Simulation summary

r2SCAN predicts that tetragonal Mn5Al8 (I4/m) has a K0 of 110 GPa.

HSE06 gives orthorhombic CaAl2S4 (Fddd) a calculated direct band gap of 4.73 eV. In experiments on it, the band gap is 4.83 eV (single crystal, 13 K, optical absorption).

the study of a defect in DD-RSH-CAM (with r2SCAN+rVV10's lattice and size correction) predicts that a Pb atom occupying a Bi lattice site (Pb_Bi) in orthorhombic La3Bi5O8I8 (Cmm2) has a DD-RSH-CAM acceptor ionisation energy of the defect, measured from the valence band edge of 0.40 eV and a DD-RSH-CAM depth of the defect's deepest level from the nearer band edge of 0.40 eV.

HSE06 predicts that monoclinic ordered Ge0.5Si0.5O2 (C2) has a calculated Eg of 6.18 eV.